PET-MAD-S 1.6 (machine-learned potential) predicts that NbTiO4 [Cmmm, No. 65] has a mean atomic volume of 11.1 Å³/atom.
DFT-PBEsol gives hcp Li [P6_3/mmc, No. 194] a mean atomic volume of 20.1 Å³/atom. As measured, it has a volume of 21.34 Å³/atom (78 K, diffraction).
DFT-PBE predicts that cubic CdTe has a mean atomic volume of 36.4 Å³/atom. In experiments on CdTe (F-43m), the volume is 34.01 Å³/atom (diffraction).
DFT-PBEsol gives MgCd2Hg3S6 [Cm] a mean atomic volume of 24.6 Å³/atom.
PET-OMat-S (machine-learned potential) gives GeHfSn2Si2N8 [Pm, No. 6] a mean atomic volume of 14.0 Å³/atom.
PET-MAD-S 1.6+D3(BJ) (machine-learned potential) gives ZrSSe [P3m1, No. 156] a mean atomic volume of 24.1 Å³/atom.
MACE-MPA-0 (machine-learned potential) gives NiPdGe [Pmn2_1, No. 31] a mean atomic volume of 13.8 Å³/atom.
PET-OMAD-S (machine-learned potential) gives WGeSi [I4mm, No. 107] a mean atomic volume of 14.1 Å³/atom.
MACE-MPA-0+D3(BJ) (machine-learned potential) gives ordered Cd0.6Hg0.4S0.8Se0.2 [R3m, No. 160] a mean atomic volume of 26.3 Å³/atom.
PET-OMat-S (machine-learned potential) predicts that In2Ga2P3As [Pm] has a mean atomic volume of 24.3 Å³/atom.
DFT-PBEsol gives ordered RuGe0.5Si0.5 [Pmn2_1, No. 31] a mean atomic volume of 13.9 Å³/atom.
PBE+D3(BJ) predicts that Hf3S5Te [Cm, No. 8] has a mean atomic volume of 23.1 Å³/atom.